SnGe3Se4 (Cm)
functional: r²SCAN+rVV10
harmonic mean of the directional hole effective masses: 0.736 mₑ
frequency of the highest optical mode at Γ in the computed cell: 246.5 1/cm
ΔH_mix relative to GeSe (I4/m) and SnSe (I4/m): 4.745 meV/atom

TaNb (Fd-3m)
functional: r²SCAN
ΔE_f: 0.0 eV/atom

MgZnO2 (P-6m2), (10-10) biaxial strain, ε = +2%
functional: rigid-ion Morse (force field)
E_strain: 3.915 meV/atom
average in-plane stress (tensile positive): 2.766 GPa

RbKS (F-43m)
functional: r²SCAN
electron band mass: 0.37 mₑ

Ra2LaOsO6 (Fm-3m)
functional: HSE06
remark: not the ground state
net spin moment: 0.3 Bohr magnetons per atom

platinum diselenide (Fd-3m), using the PtS2 cell parameters
functional: HSE06
calculated electronic band gap: 0.8 eV
measured: PtSe2 (1T, P-3m1): band gap = 0.62 eV (film, bilayer, scanning tunneling spectroscopy)

Li4BaAs2 (R-3m)
functional: mBJ
harmonic mean of the directional hole effective masses: 0.502 mₑ

Cu2InGaO4 (P2/m)
functional: DD-PBE0
calculated min. direct gap: 2.286 eV

Hg2Pb2AsP2Sb (C2), using the Cd2Pb2AsP2Sb cell parameters
functional: r²SCAN
D(E) averaged from about 0.2 eV below to about 0.2 eV above E_F: 0.091 states/eV per atom

MgTi2Mo (P4/mmm)
functional: GGA-PBEsol
bulk elastic modulus: 97 GPa

Ti2TaIn (P4/mmm)
functional: PET-OMat-S (machine-learned potential)
bulk elastic modulus: 112 GPa

Na2PtO2 (P-3m1)
functional: ωB97X
cell volume per atom: 17 A^3/atom
measured: Na2PtO2 (Immm): volume = 13.71 Å³/atom (diffraction)